Simulation summary

tetragonal Zn3S2Se (space group I-4m2), neutral O interstitial defect, 30-atom host supercell by HSE06 => calculated widest gap near the Fermi level 2.892 eV, calculated gap between filled and empty levels 2.892 eV
wolframite-type ScNbO4, substitutional Au on the Sc site, site fraction 1/4 by HSE06 => calculated widest gap near the Fermi level 1.618 eV, calculated gap between filled and empty levels 1.618 eV, net spin moment of the cell 2 μB, largest spin moment on one atom 0.984 μB; vs expt.: undoped ScNbO4 (monoclinic wolframite-type, P2/c): band gap 4.8 eV (powder, UV-vis diffuse reflectance)
tetragonal In2S2Te (space group I4_1md) by HSE06 => calculated widest gap near the Fermi level 2.451 eV, calculated gap between filled and empty levels 2.451 eV
tetragonal ZnGa2S4 (space group P-42m) by DD-r2SCANH => calculated widest gap near the Fermi level 3.668 eV, calculated gap between filled and empty levels 3.668 eV
tetragonal SrHfO3, substitutional Ta on the Hf site, doped with 25% tantalum by WC (remark: doubtful) => calculated widest gap near the Fermi level 3.485 eV; vs expt.: undoped SrHfO3 (cubic perovskite, Pm-3m): band gap 6.1 eV
monoclinic TiS3 (space group P2_1/m), substitutional Co on the Ti site, site fraction 1/8 by HSE06 (remark: doubtful: a hybrid seldom loses a moment, so this one has probably kept a false state from its start) => calculated widest gap near the Fermi level 1.113 eV, calculated gap between filled and empty levels 0.000 eV, net spin moment of the cell 0.000 μB, largest spin moment on one atom 0.020 μB; vs expt.: undoped TiS3 (P21/m): band gap 1.3 eV
AlN, substitutional Ge on the N site, site fraction 1/24 by DD-RSH-CAM (remark: doubtful: the run may have ended in a false, metastable or unconverged electronic or spin state) => calculated widest gap near the Fermi level 2.637 eV, calculated gap between filled and empty levels 0.000 eV; vs expt.: undoped AlN (2H, P63mc): band gap 6.2 eV (300 K)
rhombohedral BaPb2I6 (space group R-3m), neutral Ba vacancy, 36-atom host supercell by HSEsol => calculated widest gap near the Fermi level 2.437 eV, calculated gap between filled and empty levels 0.000 eV, net spin moment of the cell 2 μB, largest spin moment on one atom 0.272 μB